DFT results

Compound  Symmetry  System  Functional  Remark  Computed band gap Eg [eV]  observed
zinc-blende ZnS  F-43m  -  WC  -  2.1  band gap 3.7 eV (295 K, optical transmission)
Cu8Sb  -  (110) film, about 11 Å thick, with Ag for the outermost Cu  r2SCAN  -  0.0  -
ordered Sr₀.₅Ca₀.₅AgF₄  I422  -  r2SCAN  -  0.0  -
Al₃Ti₄  Cmmm  -  LDA  -  0.0  -
HfSnGe2O8  Cmmm  -  HSE06  -  3.7  -
BiISe  P2₁/m  2D form, 2-layer  LDA  -  1.3  bulk BiISe (SbSI type, Pnma): band gap 1.32 eV
Ni₈Sb(110)  I4/mmm  t_film = 10.6 Å  PBEsol  -  0.0  -
ordered InGaS₁.₅Se₁.₅(100)  C2  t_film = 14.3 Å  HSE06  -  1.2  -
ordered Ge₀.₂Si₀.₈  I4₁/amd  -  HSE06  -  1.1  Ge0.2Si0.8 (alloy, amorphous): optical gap 1.62 eV (film, hydrogenated (a-Si1-xGex:H), glow discharge)
CsHSe  -  (100) surface slab, ca. 10 Å thick, in the ordered crystal's own setting, outermost Cs sites occupied by Rb  PBEsol  -  2.5  -
AlBiPt₂Zr₂(110)  I4̄2d  t_film = 4.5 Å  HISS+SOC  doubtful: so small a gap may close between the k-points  0.1  -
K₂PbSSe(010)  P2₁/m  t_film = 10.8 Å  HISS  -  2.3  -